compound; symmetry; system; experiment; functional; result
α-Ta3Ge; -; -; -; r²SCAN; "pressure shift rate of the highest-frequency vibrational mode 2.0 cm-1/GPa; Grueneisen coefficient of the highest-lying vibrational mode 1.54; minimum phonon Gruneisen parameter with a low-frequency cutoff of 50 cm-1 0.6; bulk modulus 211 GPa"
IrBiP; P2_1/c, no. 14; absolute temperature 600 K; -; r²SCAN; "κ_L along a in a single 100 nm grain 5.3 W/mK; lattice thermal conductivity along the b axis within a single 100 nm grain 6.3 W/mK; single-grain lattice thermal conductivity κ_l (c axis, 100 nm grain) 5.5 W/mK"
C54 TiSi2; Fddd, no. 70; -; plasma energy = 4.2 eV (Drude fit to optical constants); r²SCAN; "Drude plasma energy 5.3 eV; ⟨v_F²⟩^(1/2) 0.65 ×10⁶ m/s; electron–phonon coupling-weighted log-average phonon energy ħω_log 31 meV; Allen–Dynes root-mean-square phonon frequency ω_2 34 meV; EPC constant λ × second moment of the phonon energy ⟨ω²⟩ 350 meV²; phonon energy ħω where cumulative λ(ω) reaches λ/2 32 meV"
InSnAsSe; P3m1, no. 156; -; -; r2SCAN+rVV10 and r2SCAN; "C11 86.8 GPa; C12 23.3 GPa; C13 17.5 GPa; C33 27.3 GPa; C44 14.3 GPa; C14 -8.7 GPa"
NaCr3O8; C2/m, no. 12; -; -; r2SCAN+U; "√⟨u²⟩ per Cartesian component for Na at 298 K 0.138 Å; √⟨u²⟩ per Cartesian component for Cr at 298 K 0.081 Å; √⟨u²⟩ per Cartesian component for O at 298 K 0.113 Å"
hexagonal MnInO3; P6_3cm, no. 185; -; -; r2SCAN+U; "√⟨u_c²⟩ of Mn at 298 K 0.056 Å; root mean square atomic displacement (Mn, ⊥ c, 298 K) 0.074 Å; √⟨u_c²⟩ of In at 298 K 0.081 Å; root mean square atomic displacement (In, ⊥ c, 298 K) 0.061 Å; √⟨u_c²⟩ of O at 298 K 0.076 Å; root mean square atomic displacement (O, ⊥ c, 298 K) 0.078 Å"
Ag3BiCd2O6; C2/m; at 300 K; -; r²SCAN; "cubic anharmonic force as a percentage of the harmonic force at classical thermal displacements 19; 4ph percentage of the scattering rate of heat-carrying modes 26; percentage contribution of tunneling to thermal conductivity 5"
Ba2CaCuMn2F14; C2/c; at 300 K; -; r2SCAN+U; "frequency below which phonons contribute 50% of κ_L in 100 nm grains 43 cm^-1; frequency below which phonons contribute 90% of κ_L in 100 nm grains 220 cm^-1"